First-principles data

Formula  Space group  System  Method  Remark  Result  lab value
Ca2PI  R-3m  uniaxially strained by -1.2% along [11-20]  GLLB-SC  doubtful  electron effective mass 0.48 m_e  -
ordered HgSe0.75S0.25  P-43m  under biaxial strain of +2.4% in the (001) plane, other dimensions fixed  PET-MAD-S 1.6+D3(BJ) (machine-learned potential)  -  energy relative to the unstrained cell 10.11 meV/atom; mean in-plane stress, positive in tension 2.257 GPa  -
TaWCN  Pmm2  +3% uniaxial strain along [001]  rev-vdW-DF2  -  density of states within about 0.2 eV of the Fermi level 0.093 states/eV per atom; energy relative to the unstrained cell 16.94 meV/atom; uniaxial stress, positive in tension 16.83 GPa  -
SnSiC2  P3m1  -  MACE-MPA-0 (machine-learned potential)  -  lowest optical phonon at the zone centre (negative if imaginary) 30.75 cm⁻¹  -
LiGaO2 (lithium gallium oxide)  P4mm  -  HSEsol  -  computed smallest direct gap 2.221 eV  LiGaO2 (orthorhombic, Pna21): band gap = 5.6 eV
wurtzite AlP  P63mc  +2% uniaxial strain along [11-20]  DFT-PBE  -  energy relative to the unstrained cell 3.092 meV/atom; uniaxial stress, positive in tension 2.392 GPa  -
ordered Hf1.5Zr1.5N2  Cm  under uniaxial strain of +2% in the [001] direction, other dimensions fixed  DFT-PBEsol  -  density of states within about 0.2 eV of the Fermi level 0.453 states/eV per atom; energy relative to the unstrained cell 6.322 meV/atom; uniaxial stress, positive in tension 7.491 GPa  -
Ga2AlN3 (gallium aluminum nitride)  P3m1  under biaxial strain of -1.2% in the (10-10) plane  DFT-PBE  -  volume 11.2 Å³/atom  -
HfWO4 (hafnium tungsten oxide)  Pc  -  MACE-MPA-0 (machine-learned potential)  -  lowest optical phonon at the zone centre (negative if imaginary) 84.07 cm⁻¹  -
Ge6STe5  P1  -  SevenNet-0 (machine-learned potential)  -  lowest optical phonon at the zone centre (negative if imaginary) 41.50 cm⁻¹  -
TaW2Mo intermetallic  C2/c  -  PET-OMat-S (machine-learned potential)  -  formation energy -0.08 eV/atom  -
CaMnBi2 intermetallic  P4/nmm  -  PW91  -  formation energy -0.35 eV/atom  -
B20 RuSi  -  -  AM05  -  volume 12.8 Å³/atom  -
PbSi4C7  P-6  at 3 GPa  GFN1-xTB (tight binding)  -  volume 13.3 Å³/atom  -
Sc2InGaSe6  R3  +2% biaxial strain in the (0001) plane  DFT-PBEsol  -  computed band gap 0.18 eV  -
Hf2ZrTiO8 (hafnium zirconium titanium oxide)  Cm  at 8 GPa  DFT (r2SCAN)  -  hole mass (harmonic mean over directions) 2.526 m_e  -
Co3NiSi8 (cobalt nickel silicide)  Pmmm  -  PET-OMat-S (machine-learned potential)  -  formation energy -0.44 eV/atom  -
ZrTe5 (zirconium telluride)  -  free-standing 2D crystal, strained +0.75% along both in-plane axes  DFT-PBE  -  energy relative to the unstrained cell 0.892 meV/atom; mean in-plane stress, positive in tension 0.480 N/m  -
ordered GeS0.5Se1.5  -  free-standing 2D crystal  MS2  doubtful  electron affinity 5.55 eV  -
tetragonal PbTiO3  -  under biaxial strain of +2% in the (001) plane  DFT (r2SCAN)  -  lowest optical phonon at the zone centre (negative if imaginary) 88.95 cm⁻¹; mean electronic relative permittivity 6.238; long-wavelength refractive index (mean over directions) 2.498  unstrained PbTiO3 (P4mm): electronic permittivity = 7 (300 K), refractive index = 2.668 (ceramic, at 633 nm, 300 K, ellipsometry)
HfO2  P42/nmc  +4.5% shear strain between [001] and [100]  DFT-PBEsol  doubtful  static dielectric constant 49.1  HfO2 (phase not stated): static permittivity = 25 (gate dielectric)
CoPtNi2Si4 (cobalt platinum nickel silicide)  Pm  under biaxial strain of -1% in the (001) plane  GFN1-xTB (tight binding)  doubtful: it relaxed to a cell whose proportions differ from the given one's by over 8%  energy relative to the unstrained cell 1.505 meV/atom; mean in-plane stress, positive in tension -1.792 GPa  -
Nb5SiC6  P31m  -  MACE-MPA-0 (machine-learned potential)  -  shear modulus (Hill average) 65.55 GPa; Young's modulus (Hill average) 179.4 GPa; elastic constant C11 307.7 GPa; elastic constant C12 232.3 GPa; elastic constant C13 137.7 GPa; elastic constant C33 420.7 GPa  -
GeHfO3  Amm2  at 3 GPa  PET-OMAD-S (machine-learned potential)  -  volume 13.3 Å³/atom  -
ordered Mg0.75Zn0.25O  Pmm2  under biaxial strain of -0.75% in the (010) plane  rigid-ion Morse (force field)  -  volume 11.1 Å³/atom  -
rock-salt LaAs  Fm-3m  at 1 GPa  PET-OMat-S (machine-learned potential)  without LO-TO splitting  highest zone-center phonon 115 cm-1  -
Ga3Al3As5Sb  P3m1  -1% biaxial strain in the (0001) plane  PET-OMat-S (machine-learned potential)  -  lowest optical phonon at the zone centre (negative if imaginary) 36.53 cm⁻¹  -
BiVS4 (bismuth vanadium sulfide)  P2/m  under biaxial strain of +2% in the (100) plane  PBE+D3(BJ)  -  computed band gap 0.00 eV  -
CdHgSTe  R3m  -  MACE-MPA-0 (machine-learned potential)  -  bulk modulus 38 GPa  -
ordered In0.5Ga0.5Se  -  free-standing 2D crystal  DFT-PBE  -  mean in-plane Young's modulus of the sheet 53.58 N/m  -
YScBN3  P3m1  -  DFT-PBEsol  -  lowest optical phonon at the zone centre (negative if imaginary) -505.7 cm⁻¹  -
cubic BaTiO3  Pm-3m  +2.25% shear strain between [001] and [110]  PET-MAD-S 1.6 (machine-learned potential)  -  energy relative to the unstrained cell 2.582 meV/atom; shear stress 2.857 GPa  -